Computed values

FeTi6Te2 (P-62m) by r2SCAN -> permittivity at 633 nm (ε1) 2.2, permittivity at 633 nm (ε2) 23
Ga3InAu (P21/m) by r2SCAN -> permittivity at 633 nm (ε1) -31, permittivity at 633 nm (ε2) 28
Bi2Ag3K2Cs (R-3m) by r²SCAN+rVV10 shifted to the HSE06 gap -> calculated onset above band gap 0.09 eV, onset of direct absorption at 10 per μm 2.00 eV, direct absorption at 589 nm 21 per μm, efficiency of an ideal solar cell 0.5 μm thick by direct absorption 29.2 %
PtSc6As2 (P-62m) by r2SCAN -> log moment slope with log volume 0.28, hydrostatic bulk modulus 90.5 GPa
K3Fe(PO4)2 (P-3m1) by r²SCAN+U -> distance to the next valence band of its spin 0.00 eV
strontium hafnium sulfide (R3c) by r2SCAN -> electron density of states mass 2.3 m_e, effective density of conduction states at 300 K 8.6e+19 per cm³, distance to the next conduction band 0.00 eV, hole mass 0.52 m_e, hole density of states mass 0.54 m_e, effective density of valence states at 300 K 1e+19 per cm³
WCr5 (Cmmm) by r2SCAN -> reflectance (450 nm) 57 %, reflectance (550 nm) 59 %, reflectance (633 nm) 57 %, reflectance (650 nm) 57 %
Ti4Ta2Mo (P-1) by r2SCAN -> plasma frequency 3.60 eV, rms Fermi velocity 2.61 ×10⁵ m/s, resistivity times mean free path 10.6 ×10⁻¹⁶ Ω m², lowest plasma frequency 3.28 eV, highest plasma frequency 4.10 eV, resistivity times mean free path along best axis 8.22 ×10⁻¹⁶ Ω m²
NiCoCm2O6 (R-3) by r²SCAN+U -> hole mass (in the ab plane) 0.82 m_e, hole mass (along c) 0.99 m_e
Ir2YGe2 (I4/mmm) by r2SCAN -> formation energy -0.83 eV per atom
RuSr2Na3O6 (C2/m) by r2SCAN -> energy above hull 37 meV/atom, cohesive energy 4.54 eV/atom, density 4.36 g/cm³
IrCaTl2O6 (P21/c) by r2SCAN -> plasma frequency 1.67 eV, rms Fermi velocity 2.70 ×10⁵ m/s, resistivity times mean free path 54.1 ×10⁻¹⁶ Ω m², lowest plasma frequency 1.42 eV, highest plasma frequency 1.81 eV, resistivity times mean free path along best axis 46.0 ×10⁻¹⁶ Ω m²
TiLaSe3 (Pnma) by r2SCAN -> energy above hull 16 meV/atom, cohesive energy 5.08 eV/atom, density 5.97 g/cm³
C7H4OBr2 (P21/m) by r²SCAN+rVV10 -> quadrupole coupling size (Br) 552 MHz, highest NQR line (Br) 278 MHz
Zn2Pt4TiMg (P4/mmm) by r2SCAN -> absorption of a small sphere in water (400 to 700 nm) 13 μm²/μm³, absorption of a small sphere in water (700 to 1350 nm) 5.7 μm²/μm³
trirutile Fe2LiF6 (P42nm) by r²SCAN+U -> mean Bader basin volume (Li) 3.0 Å³, mean Bader basin volume (Fe) 8.4 Å³, mean Bader basin volume (F) 13.5 Å³
GaAg2GeTe4 (I-4) by r²SCAN+rVV10 -> elastic constant (C16) 2.2 GPa
Cu2KCsI4 (I222) by r²SCAN+rVV10 -> volume 40.0 Å³ per atom
Ni2ThSi2 (I4/mmm) by r2SCAN -> interband ε2 (3 eV) 9.4, interband ε2 (5 eV) 13
GaFeGe (Fddd) by r2SCAN -> shear modulus 57.0 GPa, Young's modulus 139 GPa, Poisson ratio 0.22, density 7.53 g/cm³, hydrostatic bulk modulus 83.8 GPa, universal anisotropy index 0.24
Ca3Pd2In3 (P-62m) by r2SCAN -> volume 24.4 Å³ per atom
LaMgPt4Ga2 (R-3m) by r2SCAN -> electrons per atom (filled shells, La 5d) 2.0, band centre from the Fermi level (filled shells, La 5d) -2.43 eV, electrons per atom (filled shells, La 4f) 0.2, band centre from the Fermi level (filled shells, La 4f) -1.89 eV, electrons per atom (filled shells, Pt 5d) 9.1, band centre from the Fermi level (filled shells, Pt 5d) -3.48 eV
NdP3O9·3H2O (P-6) by r2SCAN -> formation energy -2.03 eV per atom
Co8YCaBa2O14 (P1) by r²SCAN+U -> hole mass (at 5° from [1−10]) 9.1 m_e
Ca2Pd5Ge2 (P4/mmm) by r2SCAN -> formation energy -0.71 eV per atom
PaHBrCl (R3m) by r²SCAN+rVV10 -> formation energy -1.44 eV per atom
Ni5Pd7 (C2/m) by r2SCAN -> magnetisation 0.49 T, spin polarisation at Fermi level -67 %
ZnAuAgSc (F-43m) by r2SCAN -> states at the Fermi level 0.51 per eV per atom
Cu2IrY2 (C2/c) by r2SCAN -> states at Fermi level with spin-orbit coupling 0.45 per eV per atom, cohesive energy with spin-orbit coupling 4.93 eV/atom
UCdBr6 (C2/m) by r²SCAN+rVV10 -> hole mass (along c) 4.5 m_e, hole mass (along b) 25 m_e, hole mass (along a) 43 m_e
C10H10Cl2N2 (C2/c) by r²SCAN+rVV10 -> volume 10.1 Å³ per atom; vs measured: volume = 10.44 Å³/atom (173 K, diffraction)
InMn2CrN (P4/mmm) by r2SCAN -> states at the Fermi level per eV per atom of its element (Cr 3d) 0.64, states at the Fermi level per eV per atom of its element (Mn 3d) 0.53, states at the Fermi level per eV per atom of its element (In 5s) 0.054, states at the Fermi level per eV per atom of its element (In 5p) 0.25, states at the Fermi level per eV per atom of its element (N 2p) 0.12